First-principles data

At the r2SCAN level, the silver mercury aluminum telluride AgHg₂AlTe₄ (I4̄2m, No. 121) (pressure: 3 GPa) (remark: without LO-TO splitting) shows an ω_max(Γ) of 320 cm⁻¹.
At the PET-OMat-S (machine-learned potential) level, MoAlB4 (P6/mmm) (-2.4% uniaxial strain along [1-100], other dimensions held) (remark: without LO-TO splitting) shows an ω_max(Γ) of 1009 cm⁻¹.
At the BEEF-vdW level, 2H-NbS₂ (P6₃/mmc, No. 194) (ε_biax = -2.4% in the (0001) plane) (remark: without LO-TO splitting) shows an ω_max(Γ) of 408 cm⁻¹. Measurements on unstrained NbS2 (3-layer polytype, R3m) find a highest zone-centre phonon of 450 cm⁻¹ (Raman spectroscopy).
According to MACE-MPA-0 (machine-learned potential), In3Al2P3As2 (Imm2) (remark: without LO-TO splitting) has an ω_max(Γ) of 387 cm⁻¹.